SrCu in P6₃/mmc by PET-OMAD-S (machine-learned potential) -> C44 7.70 GPa, Poisson's ratio (Voigt–Reuss–Hill average) 0.279, polycrystalline P-wave velocity 3.124 km/s, transverse acoustic velocity vT in polycrystalline form 1.730 km/s, Debye temperature from elastic constants 184.9 K
CrGeAl2 in I4/mmm, at 20 GPa by PBEsol -> change in cell volume -12.43 %
TaCu₃ in Fm3̄m by PBEsol+SOC -> formation energy from the elements 0.1 eV/atom
Ti₄Pd in I4/mmm by r2SCAN -> formation energy from the elements -0.2 eV/atom
Ir₃Al in I4/mcm, at 15 GPa by r2SCAN -> cell volume per atom 13 Å3/atom
α-N in Pa3̄ by TM -> computed energy band gap 7.5 eV [expt.: N2 (Pa-3): optical gap = 8.5 eV (film, 6 K, VUV absorption)]
Cr₆InP in Pm3̄ by MS1 -> computed energy band gap 0.0 eV
tetragonal InTe in I4/mcm, +0.8% uniaxial strain along [001] by HSE06 -> onset energy of strong light absorption (abs. coeff. 10/μm) 1.962 eV, reflectance at 589 nm 40.20 %, refractive index at 589 nm 4.382, k at 589 nm 0.587, refractive index at 193 nm 1.121, k at 193 nm 2.219
Si₃Ge₂Sn in I4̄m2 by HSE06 -> computed direct band gap 0.795 eV
TaNiGe in Imm2 by LDA -> density of states within about 0.2 eV of the Fermi energy 0.436 states/eV per atom, ΔE relative to Pnma 63.17 meV atom⁻¹
Pb5HgSe6 in C2/m by GFN1-xTB (tight binding) (remark: without LO-TO splitting) -> highest phonon wavenumber at q = 0 (without LO–TO splitting) 184 cm-1
MgV₂O₄ in I4₁/amd, at 5 GPa by r2SCAN -> magnetic moment per atom 0.0 μB per atom
MnSe in P3̄m1, -2% biaxial strain in the (0001) plane by LDA (VWN) -> magnetic moment per atom 0.0 μB per atom
CaMgCo2Si2 in P-3m1 by PET-OMat-S (machine-learned potential) -> formation energy from the elements -0.4 eV/atom
Ti4CoCu3 in Pmm2 by PET-OMat-S (machine-learned potential) -> lowest Γ-point phonon frequency excluding acoustic modes (imaginary reported as negative) -31.16 cm-1
ordered KAl₀.₅Ga₀.₅Se₂ in C2, C2 order with 100% unlike pairs by r2SCAN -> cell volume per atom 30 Å3/atom
YSc2In2N5 in R3m, +1.5% uniaxial strain along [0001], other dimensions held by PBEsol -> average electron effective mass 0.34 m₀
ordered Zr₀.₇₅Ti₀.₂₅Se₂ in P4̄3m by PBEsol -> lowest Γ-point phonon frequency excluding acoustic modes (imaginary reported as negative) -41.17 cm-1
LaRuPtSi₂ in P4/nmm by BLYP (remark: doubtful: it includes the strain energy of another functional's geometry) -> formation energy from the elements -0.9 eV/atom
A15 Ti3Ir in Pm-3n, +2% uniaxial strain along [001] by MACE-MPA-0 (machine-learned potential) -> E_strained − E_unstrained 1.716 meV atom⁻¹, uniaxial stress σ (positive in tension) 1.806 GPa
TaW5 in C2/m by LDA -> cell volume per atom 16 Å3/atom
TaIrCo₄ in F4̄3m by HSE06 (remark: doubtful) -> formation energy from the elements -0.3 eV/atom
TiNi₃Ge₂ in P6₃/mmc by PBEsol -> density of states within about 0.4 eV of the Fermi energy 0.705 states/eV per atom
MgMn₃Se₂Te₂ in P3m1, on the lattice of MgZn3Se2Te2 by PBEsol -> computed energy band gap 0.0 eV